Computed values

Formula	Space group	Case	Method	Remark	Result	measured
Y6C2O2N	C2/m	-	HSE06	-	net magnetic moment 0.0 μB/atom	-
MgZn4Te5	P3m1	-	r2SCAN	-	density 5.19 g/cm³; energy above competing phases 17 meV/atom; cohesive energy 2.54 eV/atom	-
LiYF4 (lithium yttrium fluoride)	I41/a	-	r2SCAN0	-	net magnetic moment 0.0 μB/atom	-
orthorhombic BaI2	Pnma	-	HSE06	-	theoretical band gap 4.2 eV	-
CaZr2Ir2	I4/mmm	spin-orbit: if heavy	the bands' velocities (r2SCAN, with PBEsol's spin-orbit correction)	-	plasma energy in r2SCAN 3.38 eV	-
BiScO4	P2/c	-	r2SCAN	-	density 6.97 g/cm³; energy above competing phases 25 meV/atom; cohesive energy 5.06 eV/atom	-
SrFeSbO5	Pbam	-	HSE06, on the structure from r2SCAN, of the electrons alone, at long wavelengths	-	refractive index 1.960; birefringence 0.188	-
rhombohedral perovskite lanthanum gallium oxide	-	-	r2SCAN	-	volume 12 Å³/atom	volume 11.91 Å³/atom (diffraction)
Hf9Re4As	P63/mmc	-	r2SCAN	-	volume 20 Å³/atom	-
YAgAl2	R-3m	-	r2SCAN	-	net magnetic moment 0.0 μB/atom	-
stibnite (antimony(III) sulfide)	-	-	G0W0@r2SCAN (with r2SCAN's spin-orbit coupling added)	-	theoretical least direct gap by G0W0 with spin-orbit coupling 1.92 eV; theoretical excess of the least direct gap over the band gap by G0W0 with spin-orbit coupling 0.07 eV	-
Ta3NbS6	P6322	-	r2SCAN	-	formation energy -1.3 eV/atom	-
B2 HfRu	Pm-3m	-	r2SCAN	-	bulk modulus 209 GPa	-
TbNbRu2	P4/mmm	-	r2SCAN	4f moments left out	net magnetic moment 0.0 μB/atom	-
ilmenite-type zinc metatitanate	-	-	HSE06, with faces that a learned potential relaxed and DFT didn't	-	formation energy of a 5 nm particle, from slabs that a learned potential relaxed and DFT didn't -2.431 eV per atom	-
V5Mn4Ru	P4/mmm	-	r2SCAN	-	shear modulus 88 GPa; Young's modulus 206 GPa	-
ordered ZnTe0.25S0.75	R3m	-	DD-r2SCANH with spin-orbit coupling	-	theoretical band gap 1.3 eV	-
Bi8Te3	R-3m	-	Boltzmann equation in the hybrid HSE06+D3	without scattering by electrons, k-mesh untested; metallic, and in good metals electrons carry most of the heat; the lattice part leaves out scattering by electrons, so may be too high	ratio of the best direction's lattice thermal conductivity to the worst's at 300 K by the Boltzmann equation in HSE06 1.10; lattice thermal conductivity in HSE06 at 300 K in the worst direction 2.65 W/(m K); mean lattice thermal conductivity at 300 K by the Boltzmann equation in HSE06 2.82 W/(m K)	-
CaRhBi	Pnma	-	PBEsol	-	density 8.65 g/cm³; energy above competing phases 12 meV/atom; states at Fermi level 0.52 per eV per atom	-
Y2Se2S	Immm	-	strained cells' stresses (r2SCAN)	-	longitudinal modulus, as AMSET was given it 86 GPa	-
KAgHfTe3	P21/m	-	HSE06	-	lattice thermal conductivity along a at 300 K by the Boltzmann equation in HSE06 0.44 W/(m K); lattice thermal conductivity along b at 300 K by the Boltzmann equation in HSE06 1.38 W/(m K); lattice thermal conductivity along c at 300 K by the Boltzmann equation in HSE06 0.66 W/(m K); free path beyond which half of the heat is carried at 300 K by the Boltzmann equation in HSE06 16.9 nm; mean lattice thermal conductivity with one isotope of each element at 300 K by the Boltzmann equation in HSE06 0.90 W/(m K); share of the heat-carrying phonons' scattering that is by four-phonon collisions at 300 K by the Boltzmann equation in HSE06 10.6 %	-
TiV2N	P4/nmm	-	LDA	-	repulsion by spin fluctuations μₛ 0.36	-
Nd4SbTe3	Cmmm	-	r2SCAN+rVV10	4f moments left out	net magnetic moment 0.0 μB/atom	-
BaSrMo2O6	P4/mmm	(201) face	r2SCAN	-	surface energy 1.4 J/m2	-